Calculated properties

ScZrBi in P4/nmm was studied in HSEsol (remark: without LO-TO splitting), where its highest phonon wavenumber at q = 0 (without LO–TO splitting) equals 248 cm^-1. Pt₂S₂SeTe in Pm, no. 6 was studied in r2SCAN+D3(BJ), where its lowest zone-center optical phonon frequency (negative if imaginary) equals 98.28 cm^-1. Within PET-OMat-S (machine-learned potential), Rh₃La₂Ge in R-3m, no. 166 (-4.5% biaxial strain parallel to (0001), zero out-of-plane strain) is found to have a lowest zone-center optical phonon frequency (negative if imaginary) of 79.80 cm^-1. Within r2SCAN, La₂Al in P4/mmm, no. 123 is found to have a bulk resistivity × MFP, c direction of 23.79 10⁻¹⁶ Ω m². Within HISS, Ga₄PN₂Sb in Pm, no. 6 is found to have an atomic volume of 16.3 Å³/atom. CuPtLaCa in P3m1, no. 156 was studied in PBEsol, where its bulk resistivity at room temperature equals 36.7 μΩ·cm. Within PET-OMat-S (machine-learned potential), Rh₉CrTa₂ in P-3m1, no. 164 (remark: without LO-TO splitting) is found to have a highest phonon wavenumber at q = 0 (without LO–TO splitting) of 246 cm^-1. Ca₂Sr₂Sb₂S in I4/mmm, no. 139 was studied in PET-OMat-S (machine-learned potential), where its atomic volume equals 33.3 Å³/atom. Within PBEsol, Hf3N4 in Fd-3m is found to have a largest normal-mode wavenumber at the simulation cell's Brillouin-zone center of 805.3 cm^-1. CuC₄N₃ in Ima2, no. 46 was studied in LDA (remark: doubtful: it includes the strain energy of another functional's geometry), where its E_f equals 0.43 eV atom⁻¹. Within HSE06, Y₂CaS₃O in Cm, no. 8 is found to have a lowest zone-center optical phonon frequency (negative if imaginary) of 96.68 cm^-1. HfAg₂Cs₂S₄ in C222, no. 21 was studied in HSE06, where its ρ equals 4.825 g cm⁻³, its mean nearest-neighbour (NN) spacing equals 2.721 Å, its cell parameter a equals 6.213 Å, its cell length b equals 14.11 Å, its c-axis lattice parameter equals 6.188 Å and its average bond length from S to its 3 closest atoms equals 2.545 Å. Within PBEsol, PbZrO₄ in Cmmm, no. 65 is found to have a S-wave velocity of the polycrystalline material of 3.070 km s⁻¹ and a Debye temperature (elastic) of 430.6 K. MgLiAs in F-43m, no. 216 was studied in LDA, where its atomic volume equals 18.8 Å³/atom. Within PBEsol, ordered Sn₀.₇₅Ge₀.₂₅Te in R3m, no. 160 is found to have an atomic volume of 30.2 Å³/atom. Experimentally, Sr3NSb (Pm-3m) has an optical gap of 1.15 eV (at an unstated temperature, by diffuse reflectance, on a powder). antiperovskite Sr3NSb in Pm-3m (-1% biaxial strain in the (001) plane) was studied in HSE06, where its calculated VBM–CBM gap equals 0.90 eV. TeP₂O₆F₂ in P-3, no. 147 was studied in HSE06+D3, where its lowest zone-center optical phonon frequency (negative if imaginary) equals 23.53 cm^-1. Within vdW-DF3-opt1, Ti2Cr in Cmcm is found to have a density of states N(E) averaged over approximately E_F ± 0.2 eV of 1.416 states/eV per atom. As measured, SiC (R3m) at ambient pressure has a volume of 10.35 Å³/atom (diffraction). Within GFN1-xTB (tight binding), 4H-SiC (at a pressure of 7.5 GPa) is found to have an atomic volume of 10.9 Å³/atom. Within HISS, Au₂Mo₃Ta in Amm2, no. 38 is found to have an atomic volume of 16.2 Å³/atom. WIrCuAl3 in P2/m was studied in SevenNet-0 (machine-learned potential) (remark: doubtful: it relaxed to a cell whose proportions differ from the given one's by over 8%; without LO-TO splitting), where its highest phonon wavenumber at q = 0 (without LO–TO splitting) equals 373 cm^-1. In₅PAsSb₃ in R3m, no. 160 was studied in vdW-DF-cx, where its calculated VBM–CBM gap equals 0.00 eV. Pb₂SnO₄ in P1, no. 1 (+3% biaxial strain parallel to (001)) was studied in r2SCAN+rVV10, where its atomic volume equals 18.2 Å³/atom. Within r2SCAN, VAuO₃ in R-3, no. 148 is found to have a hole effective mass m_h* harmonically averaged over directions of 1.681 m_e and a largest normal-mode wavenumber at the simulation cell's Brillouin-zone center of 781.2 cm^-1.